First-principles data

Compound & Symmetry & Case & Functional & Remark & Result & experiment \\
\hline
ordered Zr$_{0.5}$Ti$_{0.5}$Si & No. 31 & - & PW91 & - & density of states N(E) averaged over approximately E$_{F}$ ± 0.2 eV 0.307 states/eV per atom & - \\
Ni & - & - & LDA (VWN) & - & net magnetic moment μ 0.61 μB/atom & saturation moment per atom = 0.6 μB (bulk) \\
TaVO$_{5}$ & No. 129 & - & CHGNet 0.3.0 (machine-learned potential) & - & volume per atom 13.8 Å^3/atom & TaVO5 (Pnma): volume = 16.19 Å³/atom (diffraction) \\
AuFeTe$_{2}$ & No. 8 & +3% uniaxial strain along [100] & SevenNet-0 (machine-learned potential) & - & volume per atom 28.8 Å^3/atom & - \\
VNbSe4 & Cmmm & -1% biaxial strain in the (001) plane & CHGNet 0.3.0 (machine-learned potential) & - & volume per atom 22.4 Å^3/atom & - \\
Cd$_{2}$ZnTe$_{3}$ & No. 8 & Cm order & PBE+D3 & doubtful: it includes the strain energy of another functional's geometry & formation enthalpy -0.41 eV atom⁻¹ & - \\
TaWMo2 & P2/m & +1% biaxial strain in the (001) plane & SevenNet-l3i5 (machine-learned potential) & - & elastic strain energy 3.220 meV atom⁻¹; average in-plane normal stress (+ tensile, − compressive) 3.090 GPa & - \\
ordered Ta$_{0.25}$Nb$_{0.75}$S$_{2}$ & No. 10 & +2% biaxial strain in the (001) plane, other dimensions held & PBE+D3(BJ) & - & density of states N(E) averaged over approximately E$_{F}$ ± 0.4 eV 0.516 states/eV per atom; elastic strain energy 8.389 meV atom⁻¹; average in-plane normal stress (+ tensile, − compressive) 3.637 GPa & - \\
Li$_{7}$Co$_{3}$Mn$_{2}$O$_{12}$ & No. 12 & - & PBE+U & - & formation enthalpy -1.99 eV atom⁻¹ & - \\
Li2TiSiO5 & P4/nmm & - & HSEsol & - & theoretical energy gap 5.16 eV & - \\
WTe2 & - & sheet & DFT (PBE) & - & average in-plane Young's modulus of the sheet 85.40 N/m & - \\
CaMgFeH6 & F-43m & -1.5% biaxial strain in the (110) plane & DFT (PBEsol) & - & volume per atom 8.0 Å^3/atom & - \\